At the HSE06 level, BiBa2F8 in Imm2 shows a theoretical E_g^dir of 1.57 eV. At the G0W0 from HSE06 level, CuNb3O8 in P21/c (on the r2SCAN structure) shows a theoretical E_g^dir of 1.75 eV. Experiment gives it a smallest direct gap of 1.45 eV (powder, optical absorption edge). At the HSE06 level, C13H9N4S3 in P-1 shows a theoretical E_g^dir of 1.10 eV. According to GW (G0W0 from r²SCAN), CuAsP in P2_1/c has a theoretical E_g^dir of 1.33 eV, a theoretical band-gap energy (incl. SOC) of 1.17 eV and a theoretical minimum direct band gap with spin-orbit coupling of 1.33 eV. According to HSE06, BiKCsF6 in P-31c has a theoretical E_g^dir of 1.60 eV and a theoretical band-gap energy (incl. SOC) of 1.58 eV. At the GW (G0W0 from r²SCAN) level, Ag2GeSe2S in Cmc2_1 shows a theoretical E_g^dir of 1.49 eV, a theoretical band-gap energy (incl. SOC) of 1.26 eV and a theoretical minimum direct band gap with spin-orbit coupling of 1.46 eV. According to HSE06, Cu3AsO6 in C2/c has a theoretical E_g^dir of 1.45 eV. At the HSE06 level, Na6OsO8 in P-1 shows a theoretical E_g^dir of 0.74 eV, a theoretical band-gap energy (incl. SOC) of 0.65 eV and a theoretical minimum direct band gap with spin-orbit coupling of 0.66 eV. According to G0W0 from r²SCAN, plus r²SCAN's shift by spin-orbit coupling, chalcopyrite CuAlSe2 in I-42d (on the r2SCAN structure) has a theoretical E_g^dir of 2.42 eV. Experiment gives it a band gap of 2.72 eV (298 K, direct). At the GW (G0W0 from r²SCAN) level, MgAg2GeTe4 in I-42m shows a theoretical E_g^dir of 0.96 eV, a theoretical band-gap energy (incl. SOC) of 0.78 eV and a theoretical minimum direct band gap with spin-orbit coupling of 0.78 eV. At the G0W0 from HSE06 level, PdSe in P42/mbc (on the r2SCAN structure) shows a theoretical E_g^dir of 1.04 eV. At the HSE06 level, Ta6LuCl18 in R-3 shows a theoretical E_g^dir of 0.71 eV and a theoretical band-gap energy (incl. SOC) of 0.68 eV. According to GW (G0W0 from r²SCAN), AlInCu2Se2S2 in P1 has a theoretical E_g^dir of 1.74 eV, a theoretical band-gap energy (incl. SOC) of 1.73 eV and a theoretical minimum direct band gap with spin-orbit coupling of 1.73 eV. At the GW (G0W0 from r²SCAN) level, Cu(C4H4N2)(SCN) in P2_1 shows a theoretical E_g^dir of 3.33 eV, a theoretical band-gap energy (incl. SOC) of 3.32 eV and a theoretical minimum direct band gap with spin-orbit coupling of 3.32 eV. At the G0W0 from r²SCAN, plus r²SCAN's shift by spin-orbit coupling level, Ag3PO4 in P-43n (on the r2SCAN structure) shows a theoretical E_g^dir of 2.52 eV. At the GW (G0W0 from r²SCAN) level, H-type La2Si2O7 shows a theoretical E_g^dir of 7.76 eV, a theoretical band-gap energy (incl. SOC) of 7.70 eV and a theoretical minimum direct band gap with spin-orbit coupling of 7.73 eV. At the HSE06 level, InVSe3 in P21/m shows a theoretical E_g^dir of 1.16 eV. According to GW (G0W0 from r²SCAN), IrMnTiSi in F-43m has a theoretical E_g^dir of 0.95 eV, a theoretical band-gap energy (incl. SOC) of 0.70 eV and a theoretical minimum direct band gap with spin-orbit coupling of 0.92 eV. At the G0W0 from r²SCAN, plus r²SCAN's shift by spin-orbit coupling level, α-CuN3 (single point on the r2SCAN geometry) shows a theoretical E_g^dir of 2.78 eV. Experiment gives it a band gap of 4.17 eV. According to G0W0 from r²SCAN, plus r²SCAN's shift by spin-orbit coupling, CoSb3 skutterudite (single point on the r2SCAN geometry) has a theoretical E_g^dir of 0.59 eV. As measured, CoSb3 (Im-3) has a band gap of 0.04 eV (skutterudite, single crystal, Shubnikov-de Haas). At the GW (G0W0 from r²SCAN) level, CdCu2SiSe2S2 in C2 shows a theoretical E_g^dir of 1.90 eV, a theoretical band-gap energy (incl. SOC) of 1.89 eV and a theoretical minimum direct band gap with spin-orbit coupling of 1.89 eV. According to evGW0, karrooite (MgTi2O5) in Cmcm (on the r2SCAN structure) has a theoretical E_g^dir of 5.26 eV. Measurements on it find a band gap of 3.4 eV (pseudobrookite). At the level of an optimally tuned hybrid with spin-orbit coupling, Bi12SiO20 in I23 (single point on the r2SCAN geometry) shows a theoretical E_g^dir of 3.85 eV. According to GW (G0W0 from HSE06), CuBiS in P1 has a theoretical E_g^dir of 0.24 eV, a Z factor at the valence band edge of 0.68 and a Z_CBM of 0.71.